First-principles data

Calculations on TlHgF<sub>3</sub> (thallium mercury fluoride) [Pm-3m, #221] with MS1 yield a calculated smallest direct gap of 3.801 eV.
With GGA-PBEsol, we obtain for Ga2SnTe [I-42d] (-1.5% uniaxial strain along [100]) a strain energy of 0.836 meV atom⁻¹ and an axial stress under uniaxial loading (tensile positive) of -0.552 GPa.
With PET-MAD-S 1.6 (machine-learned potential), we obtain for NiSi2P3 [Imm2] a mean atomic volume of 17.2 Å^3/atom.
With HSE, we obtain for CsRb2ReO4 [I-42m] a calculated E<sub>g</sub> of 2.90 eV.
With GGA-PBEsol, we obtain for LaBi2O4Cl [P4/mmm] (+0.5% biaxial strain in the (001) plane) a calculated smallest direct gap of 1.421 eV. In the lab, unstrained LaBi2O4Cl (P21/c) shows a band gap of 2.79 eV (powder, optical absorption edge).
With r²SCAN, we obtain for Be4CdTe5 [I-4m2] an a-axis lattice constant of 4.096 Å, a c-axis length of 29.72 Å, a mass per unit volume of 5.237 g/cm³ and a mean nearest-neighbour distance of 2.500 Å.
Calculations on Ba<sub>3</sub>MnSb<sub>2</sub>O<sub>6</sub> [P-3m1, #164] with LDA+U yield a net magnetization of 0.39 μB per atom.
With DFT-LDA, we obtain for PbZnSe<sub>2</sub> (lead zinc selenide) [R-3m, #166] (at 1.5 GPa) an average DOS within approximately ±0.2 eV of the Fermi level of 0.083 states/eV per atom.